SrAlGaS4 in I222 / DD-RSH-CAM / computed E$_{g}$ 5.34 eV
magnesium zinc oxide MgZnO$_{2}$ in #123, ε = +3% along [110], all other strain components zero / rigid-ion Morse (force field) / E$_{strain}$ 6.889 meV/atom / uniaxial stress (tension positive) 7.354 GPa
Co2AlSi in P4/mmm / RPA@PBEsol (remark: doubtful: it includes the strain energy of another functional's geometry) / CoSi–CoAl mixing energy (Pm$\bar{3}$m endmembers as reference) -55.09 meV/atom
InGa4Sb5 in Imm2 / HSE06 (remark: doubtful: it includes the strain energy of another functional's geometry) / ΔE$_{f}$ -0.24 eV atom⁻¹
MgCd$_{5}$Se$_{4}$Te$_{2}$ in #157, at the lattice parameters of MgZn$_{5}$Se$_{4}$Te$_{2}$ / HSE06 / computed E$_{g}$ 2.00 eV
TaBrCl in #156 / LDA / elastic modulus C$_{13}$ 16.53 GPa / elastic modulus C$_{33}$ 47.24 GPa / elastic modulus C$_{44}$ 2.64 GPa / Poisson's ratio from the Hill-averaged bulk and shear moduli 0.383
indium gallium aluminum antimonide InGa$_{3}$AlSb$_{5}$ in #160, under biaxial strain of +2% in the (0001) plane / GGA-PBEsol / E$_{strain}$ 7.556 meV/atom / mean in-plane stress (negative in compression) 1.933 GPa
Ag$_{2}$In$_{2}$TeSe$_{3}$ in #5 / HSE12s / computed E$_{g}$ 1.05 eV
thallium gallium aluminum arsenide TlGa$_{2}$Al$_{3}$As$_{6}$ in #156 / GGA-PBEsol / Hill-averaged shear modulus G$_{H}$ 33.69 GPa / VRH Young's modulus 86.10 GPa / elastic modulus C$_{11}$ 113.4 GPa / elastic modulus C$_{12}$ 45.30 GPa / elastic modulus C$_{13}$ 32.64 GPa / elastic modulus C$_{33}$ 133.2 GPa
TiNb2 in I4/mmm / GGA-PBEsol (remark: doubtful: it relaxed to a cell whose proportions differ from the given one's by over 8%) / cell volume per atom 17.1 Å³ per atom
Y$_{2}$S$_{2}$Se in #71 / PET-OMAD-S (machine-learned potential) / cell volume per atom 26.6 Å³ per atom
barium strontium silicide BaSrSi in #216 / HSE12 / cell volume per atom 40.0 Å³ per atom
wurtzite CdS in P63mc / vdW-DF-C09 / cell volume per atom 25.2 Å³ per atom [observed: volume 25.12 Å³/atom (diffraction)]
VP in P-6m2 / WC / computed E$_{g}$ 0.00 eV
Ca3Zn2Ga in P4/mmm, +0.5% biaxial strain in the (100) plane / PET-OMAD-S (machine-learned potential) (remark: without LO-TO splitting) / highest phonon wavenumber at q = 0 (without LO–TO splitting) 177 cm^-1
Co-Ni compound CoNi in #221 / r²SCAN (remark: without LO-TO splitting) / highest phonon wavenumber at q = 0 (without LO–TO splitting) 253 cm^-1
zirconium carbide Zr$_{3}$C in #167 / r²SCAN / cell volume per atom 19.1 Å³ per atom
La$_{4}$N$_{2}$Te$_{3}$ in #15 / GGA-PBEsol / Hill-averaged shear modulus G$_{H}$ 27.41 GPa / VRH Young's modulus 70.84 GPa / Poisson's ratio from the Hill-averaged bulk and shear moduli 0.292 / aggregate compressional wave velocity V$_{P}$ 3.818 km/s / polycrystalline transverse sound velocity 2.069 km/s
V2HfWS8 in Pmm2, on the lattice of V2TiWS8 / r2SCAN+D3(BJ) (remark: without LO-TO splitting) / highest phonon wavenumber at q = 0 (without LO–TO splitting) 422 cm^-1
Co-Ni-Al compound Co$_{2}$NiAl$_{3}$ in #12, under biaxial strain of -1.5% in the (001) plane / PET-OMat-S (machine-learned potential) (remark: without LO-TO splitting) / highest phonon wavenumber at q = 0 (without LO–TO splitting) 410 cm^-1
tantalum tungsten boride Ta$_{2}$WB$_{2}$ in #127 / r²SCAN / lattice parameter along the a axis 6.094 angstrom / cell parameter along the c axis 3.275 angstrom / calculated density 15.49 g/cm^3 / mean nearest-neighbour (NN) spacing 2.231 angstrom
potassium niobium fluoride K$_{2}$NbF$_{4}$ in #139 / LDA / cell volume per atom 16.0 Å³ per atom
potassium cadmium arsenide K$_{4}$CdAs$_{2}$ in #166 / GGA-PBEsol (remark: without LO-TO splitting) / highest phonon wavenumber at q = 0 (without LO–TO splitting) 257 cm^-1
Ti-Ag-Hg compound Ti$_{4}$Ag$_{3}$Hg in #139 / HSE06 / density of states within about 0.2 eV of the Fermi energy 0.956 states/eV per atom